- Ba2PtCu (Amm2): PET-OMAD-S (machine-learned potential) wavenumber of the lowest-lying optical phonon at the Brillouin zone centre (negative if imaginary) 63.00 1/cm
- BaNbP2 (R-3m): PET-MAD-S 1.6 (machine-learned potential) G_VRH 55.61 GPa, Young's modulus (Voigt–Reuss–Hill average) 137.4 GPa, single-crystal elastic constant C11 152.7 GPa, single-crystal elastic constant C12 39.61 GPa, single-crystal elastic constant C13 57.70 GPa, single-crystal elastic constant C33 168.2 GPa
- Sn3Cd3Se5Te (P3m1): MACE-MPA-0 (machine-learned potential) (remark: without LO-TO splitting) maximum zone-center phonon frequency (no LO-TO splitting) 146 1/cm
- Bi2O2Se (bismuth oxyselenide) (I4/mmm): LAK atomic volume 19.6 A^3/atom [observed: volume 18.49 Å³/atom (diffraction)]
- Cd2Hg2Se3Te (P3m1): Stillinger-Weber (force field) G_VRH 21.21 GPa, Young's modulus (Voigt–Reuss–Hill average) 55.59 GPa, single-crystal elastic constant C11 77.78 GPa, single-crystal elastic constant C12 35.52 GPa, single-crystal elastic constant C13 32.29 GPa, single-crystal elastic constant C33 83.64 GPa
- TaV3B4 (Cm), chemically ordered, Imm2: BEEF-vdW calculated band gap 0.00 eV
- Ag2MgGeS4 (I-42m): PBEsol+D3 atomic volume 18.2 A^3/atom
- Sc3Hf2TaIr6 (Cmmm): r²SCAN cell parameter a 4.368 Å, length of lattice vector b 13.09 Å, cell parameter along the c axis 7.063 Å, volumetric mass density 15.01 g cm⁻³, mean nearest-neighbour (NN) spacing 2.778 Å